| Crystal | Symmetry | Theory | Volume [Å³/atom] | measured |
|---|---|---|---|---|
| Cr2O4F | C2/c, no. 15 | DFT-r2SCAN | 12.7 | - |
| Li2Pt3Ga | P-3m1 | DFT-r2SCAN | 13.1 | - |
| strontium hafnium antimonide Sr4HfSb4 | P-43n, no. 218 | r²SCAN+rVV10 | 36.6 | - |
| LiAlC | Pnma | DFT-r2SCAN | 10.0 | - |
| Li-La-Sn compound LiLaSn | F-43m, no. 216 | DFT-r2SCAN | 27.0 | - |
| CaSnO3 | R-3 | DFT-HSE06 | 13.3 | volume 13.29 Å³/atom (diffraction) |
| SrFe2Al4Si2 | P4/mmm | DFT-r2SCAN | 16.2 | - |
| palladium cadmium sulfide Pd5CdS | P4/mmm, no. 123 | DFT-r2SCAN | 15.7 | - |
| CsSc4SbS4 | P-6m2, no. 187 | DFT-r2SCAN | 22.3 | - |
| Li-Ca-Pd compound LiCa2Pd6 | Fm-3m, no. 225 | DFT-r2SCAN | 17.0 | - |
| PdAs2Se2 | R-3m | r²SCAN+rVV10 | 20.6 | - |
| Tl2AgAl3Si3O12 | Cc | DFT-r2SCAN | 17.6 | - |